PBE predicts that trigonal Hg3Cd3SSe5 (P3m1) has a density of 6.386 g/cm^3, a mean nearest-neighbor separation of 2.669 angstrom, an a of 4.373 angstrom, a cell length c of 21.45 angstrom and an average Hg-site bond length (4 nearest neighbors) of 2.690 angstrom.

Experiment gives Sb2SeTe2 (R-3m) a volume of 30.32 Å³/atom (302 K, diffraction). PET-OMat-S+D3(BJ) (machine-learned potential) predicts that Sb2SeTe2 (R3m) has an average volume per atom of 29.8 Å^3/atom.

When Ba (Im-3m) is measured, the bulk modulus is 10.5 GPa. PET-OMAD-S (machine-learned potential) gives body-centered cubic barium a compression modulus of 7 GPa.

PET-MAD-S 1.6 (machine-learned potential) predicts that Na6Cl5I (Cmmm) has a frequency of the lowest Γ-point optical mode (negative values denote imaginary frequencies) of 47.07 cm^-1.

PBE gives trigonal Bi2Ag3SbS6 (P-3m1) an average volume per atom of 22.2 Å^3/atom.

HSE06 predicts that Be4La2YScO10 (P1) (-3% uniaxial strain along [001]) has a calculated E_gap of 6.09 eV.

PBEsol gives rhombohedral HfZn2GeO6 (R3) a directional harmonic mean hole mass ⟨1/m_h*⟩⁻¹ of 3.511 m₀.

PBEsol gives tetragonal Y3Si6N11 (P4bm) ((001)-plane biaxial strain: +1.5%) an average volume per atom of 12.1 Å^3/atom.

LDA predicts that tetragonal BeTeO4 (I-4) (remark: doubtful) has a directional harmonic mean hole mass ⟨1/m_h*⟩⁻¹ of 2.352 m₀.

PBEsol gives trigonal Al2Nb3Ti3C4 (P-3m1) ((0001)-plane biaxial strain: -1%) a density of states within about 0.4 eV of the Fermi energy of 0.301 states/eV per atom, an E(ε) − E(0) of 3.561 meV per atom and an average in-plane stress (tensile positive) of -4.292 GPa.

PBE predicts that In4Ga2P5As (Pm) has an average electron effective mass of 0.04 m₀.

MACE-MPA-0 (machine-learned potential) predicts that orthorhombic Zn4S2SeTe (Pmm2) ((010)-plane biaxial strain: -3%) has an average volume per atom of 22.5 Å^3/atom.

MACE-MPA-0 (machine-learned potential) gives monoclinic Mg2GeSnN4 (Pc) ((001)-plane biaxial strain: -1%) an average volume per atom of 13.1 Å^3/atom.

WC gives orthorhombic Ni5Co2 (Immm) (+2% uniaxial strain parallel to [100]) a net magnetization of 0.92 μ_B/atom.

PBE predicts that hexagonal Sn6Mn6Hf (P6/mmm) ((10-11)-layered antiferromagnetic order) has a density of 8.742 g/cm^3 and a mean nearest-neighbor separation of 2.762 angstrom.

PBE gives monoclinic TiGeSi (P2) (under 8 GPa) a density of states within about 0.4 eV of the Fermi energy of 0.355 states/eV per atom.

When unstrained CaS (Fm-3m) is measured, the smallest direct gap is 5.3 eV. GW (G0W0 from LDA) predicts that rock-salt CaS (Fm-3m) (+1.5% biaxial strain in the (001) plane, other dimensions held) has a calculated minimum direct energy gap of 5.140 eV.

r2SCAN predicts that tetragonal Li2SrSi2 (I4/mmm) has an average volume per atom of 21.4 Å^3/atom.

PBE predicts that trigonal AlGa2P2As (P3m1) has an average electron effective mass of 0.10 m₀.

PBEsol predicts that a sheet of VFeCl6 has a work function of 6.17 eV.

Measurements on Ta2O5 (phase not stated) find a band gap of 3.9 eV. PBE predicts that orthorhombic tantalum pentoxide (Pmm2) has a calculated E_gap of 2.00 eV.

PBEsol gives VSnS3Se (P3m1) a net magnetization of 0.18 μ_B/atom.

When WO3 (phase not stated) is measured, the formation enthalpy is -836.8 kJ/mol (298 K, nonstoichiometric compound). WC predicts that WO3 (P21/c) (remark: doubtful: it includes the strain energy of another functional's geometry) has a ΔE_f of -2.20 eV per atom.

r2SCAN predicts that sulvanite-type copper tantalum selenide (P-43m) (+2.4% uniaxial strain parallel to [111]) has a calculated minimum direct energy gap of 2.184 eV.